Simulation summary

Crystal & Symmetry & System & Theory & Theoretical energy gap [eV] & lab value \\
\hline
SnGe2SiO8 & Imm2 & - & HSE06@PBE & 3.74 & - \\
kyanite (Al2O5Si) & - & - & DFT-PBE & 5.82 & band gap = 9.4 eV (kyanite, 300 K, normal-incidence specular reflectance) \\
trigonal Co3CuNi2 & P-3m1, #164 & - & PW91 & 0.00 & - \\
H4NF & P63mc & - & HSE06@PBE & 8.14 & - \\
cubic CdGa2S4 & Fd-3m, #227 & uniaxial [001] strain of +2.4%, laterally clamped & DFT-r2SCAN & 1.77 & unstrained CdGa2S4 (defect chalcopyrite, I-4): band gap = 3.44 eV (298 K) \\
monoclinic ordered As2S1.5Te1.5 & C2/m, #12 & using the Sb4S3Te3 cell parameters & DFT-PBE & 0.00 & - \\
BaSeO4 & F-43m & - & DFT (LDA) & 3.31 & - \\
tetragonal AsBiLaMn & I4/mmm, #139 & - & DFT-PBE & 0.00 & - \\
rhombohedral ordered In0.5GaAl0.5O3 & R3, #146 & uniaxial strain ∥ [0001]: -2% & HSE06@PBE & 4.09 & - \\
Ga2AlN3 & Cm & - & HSE06@PBE & 3.90 & Ga2AlN3 (alloy, P63mc): band gap = 4.09 eV (film, photoluminescence peak) \\
BiGa2SbTe6 & - & atomically thin sheet, biaxial in-plane strain ε = +1.5% & HSE06@PBE & 0.85 & - \\
TaWMoP3 & P3m1 & - & DFT-PBE & 0.00 & - \\
tetragonal O6SnSrTi2 & P4/mmm, #123 & external pressure of 4 GPa & DFT-PBE & 1.48 & - \\
monoclinic ordered PtNiGe0.5Si1.5 & Pm, #6 & - & rSCAN & 0.00 & - \\
infinite-layer FeO2Sr & - & nonmagnetic calculation & SCAN & 0.00 & - \\
zinc-blende AlSb & - & (001) biaxial strain, ε∥ = +3%, ε⊥ = 0 & PBE0@PBE & 2.25 & unstrained AlSb (F-43m): band gap = 1.6 eV (300 K) \\
tetragonal Co8NbTi3 & P-4m2, #115 & uniaxial strain ∥ [110]: +1% & DFT-PBEsol & 0.00 & - \\
Mo2ReS3Se3 & - & sheet, +0.75% biaxial strain in its plane & DFT-PBEsol & 0.00 & - \\
MgCdIn4O8 & F-43m & -3% uniaxial strain along [110] & DFT-PBE & 1.38 & - \\
W2Mo & Cmme & +3.6% biaxial strain in the (001) plane & DFT-r2SCAN & 0.00 & - \\
monoclinic ordered W0.5Mo0.5S2 & Pm, #6 & - & DFT-PBE & 0.83 & W0.5Mo0.5S2 (alloy, P63/mmc): band gap = 1.4 eV (photoluminescence at ambient conditions) \\
rhombohedral LiNO3 & R-3c, #167 & - & mBJ & 5.17 & - \\
moschelite (HgI) & I4/mmm, #139 & uniaxial strain ∥ [100]: +1.5% & rev-vdW-DF2 & 1.21 & HgI (I4/mmm): band gap = 2.37 eV (at 300 K, by optical absorption, on a single crystal) \\
trigonal CH & P-3m1, #164 & applied [11-20]–[1-100] shear of +1.5% & HSE06@PBE & 4.79 & - \\